Computed values

[DFT-HSE06] tetragonal CsRbMg₂P₂ (P4mm, tetragonal): computed band gap = 2.25 eV
[TM] ScInGaN3 (P3m1), -0.75% uniaxial strain along [0001]: computed band gap = 1.68 eV
[revM06] ZrTiGeS6 (P3m1): computed band gap = 2.38 eV
[DFT (LDA)] monoclinic AgBS₂ (C2/c, monoclinic): computed band gap = 1.23 eV
[r²SCAN+D3(BJ)] trigonal BAl₃P₃As (P3m1, trigonal): computed band gap = 0.78 eV
[B3LYP] gamma-indium(II) selenide (R3m, rhombohedral), +3% uniaxial strain along [1-100]: computed band gap = 1.08 eV; vs experimental value: unstrained InSe (γ, R3m): band gap = 1.25 eV (single crystal, 298 K, PL peak energy, exfoliated multilayer flake about 20 nm thick, photoluminescence)
[DFT-r2SCAN] rhombohedral Rb₅CuSb₂ (R3̄m, rhombohedral): computed band gap = 1.12 eV
[r²SCAN+SOC] BAl4Sb3As2 (R3m): computed band gap = 0.00 eV
[HSE06+D3] hexagonal elemental nitrogen (P6₃/mmc, hexagonal) (remark: doubtful: two programs disagree under rev-vdW-DF2): computed band gap = 9.24 eV; vs experimental value: N2 (Pa-3): optical gap = 8.5 eV (film, 6 K, VUV absorption)
[DFT-HSE06] manganese aluminium boride MAB phase, -2% uniaxial strain along [100]: computed band gap = 0.00 eV; vs experimental value: unstrained Mn2AlB2 (Cmmm): band gap = 0 eV (metallic, no gap)
[HSE03] Ba2Ir2Zn (Immm): computed band gap = 0.00 eV
[DFT (LDA)] hexagonal NaBeSb (P6̄m2, hexagonal): computed band gap = 0.00 eV
[revTPSS] monoclinic Ga₂AlInAs₃Sb (Cm, monoclinic), +2% biaxial strain in the (100) plane, other dimensions held (remark: doubtful: the gap is so narrow that the bands may be crossed or inverted): computed band gap = 0.12 eV
[DFT-HSE06] trigonal CuAu (P3̄m1, trigonal): computed band gap = 0.00 eV
[vdW-DF-cx] orthorhombic Cs₂KNaOI₂ (Immm, orthorhombic): computed band gap = 1.63 eV
[r²SCAN+D3(BJ)-ATM] ilmenite-type calcium metastannate, +2% biaxial strain in the (0001) plane, other dimensions held: computed band gap = 3.43 eV; vs experimental value: unstrained CaSnO3 (R-3): band gap = 4.4 eV (powder, optical absorption)
[DFT-PBEsol] tetragonal Fr₂RhF₅ (P4/mmm, tetragonal), -3% biaxial strain in the (001) plane, other dimensions held: computed band gap = 0.00 eV
[DFT-HSE06] cadmium silicon diphosphide chalcopyrite: computed band gap = 2.04 eV; vs experimental value: band gap = 2.2 eV
[DFT-HSE06] monoclinic Ta₂Nb₇ (C2/m, monoclinic), +1% biaxial strain in the (100) plane: computed band gap = 0.00 eV
[HISS] TiCu2Al (Fm-3m), -1.5% uniaxial strain along [110]: computed band gap = 0.00 eV
[HISS] rhombohedral MgZnSn₂O₆ (R3, rhombohedral): computed band gap = 5.17 eV
[DFT-r2SCAN] Mg3BAsO3 (P63/mmc): computed band gap = 1.38 eV
[DFT-HSE06] triclinic ScSbS₂ (P1, triclinic): computed band gap = 1.66 eV
[DFT-HSE06] tetragonal CaAgMgSi₂ (I4̄m2, tetragonal): computed band gap = 0.00 eV